Computed values

With LDA (VWN), we obtain for HfMn2O6 (P-31m) (remark: not the ground state) a net spin moment of 0.67 μ_B/atom.

Calculations on ordered WS1.25Se0.75 (P3m1) with rVV10+SOC yield a calculated band-gap energy of 0.31 eV.

With revPBE0, we obtain for AlNbO4 (aluminum niobate) (Pnc2) a calculated E_g^dir of 5.803 eV.

Calculations on K2NaI2Br (Immm) with hybrid DFT (HSE06) yield a formation enthalpy of -1.68 eV/atom.

Calculations on Co3PtN (Pm-3m) (+2% biaxial strain in the (001) plane) with SevenNet-0 (machine-learned potential) (remark: without LO-TO splitting) yield an ω_max(Γ) of 408 cm⁻¹.

With DFT (r2SCAN), we obtain for MgTaPt2 (P4/mmm) a formation enthalpy of -0.80 eV/atom.

With mBEEF, we obtain for NbCr2C2 (R-3m) a mean atomic volume of 10.3 Å³ per atom.

With OFR2, we obtain for AlB2-type scandium diboride (+1.5% uniaxial strain along [0001]) a mean atomic volume of 10.2 Å³ per atom. When unstrained ScB2 (P6/mmm) is measured, the volume is 10.08 Å³/atom (diffraction).

With DFT-PBEsol, we obtain for RbNa2CuO2 (I4/mmm) a G_H of 8.18 GPa, an E_Hill of 23.01 GPa, an elastic stiffness constant C11 of 72.33 GPa, an elastic stiffness constant C12 of 21.15 GPa and an elastic stiffness constant C13 of 33.60 GPa.

With DFT (r2SCAN), we obtain for Pt4BP (P4/mmm) a density of states within about 0.2 eV of the Fermi energy of 0.268 states/eV per atom, a direction-averaged ω_p of 6.133 eV, an intraband plasma frequency ω_p (E ∥ ab) of 5.283 eV, a ħω_p,c of 7.552 eV, a direction-averaged ρλ of 11.71 10⁻¹⁶ Ω m² and an in-plane ρλ product of 17.20 10⁻¹⁶ Ω m².

Calculations on ordered Ba2PCl0.5Br0.5 (P2/m) with DFT (r2SCAN) yield a ρ_calc of 4.113 g/cm³, an avg. NN distance r_NN of 3.251 Å, a lattice constant a of 8.112 Å, a length of lattice vector b of 4.683 Å, a lattice constant c of 8.183 Å and a conventional unit cell angle β of 109.3 deg.

Calculations on In3Al4P4As3 (R3m) with DFT (r2SCAN) yield a lattice constant a of 4.053 Å, a lattice constant c of 70.03 Å, a ρ_calc of 4.007 g/cm³ and an avg. NN distance r_NN of 2.457 Å.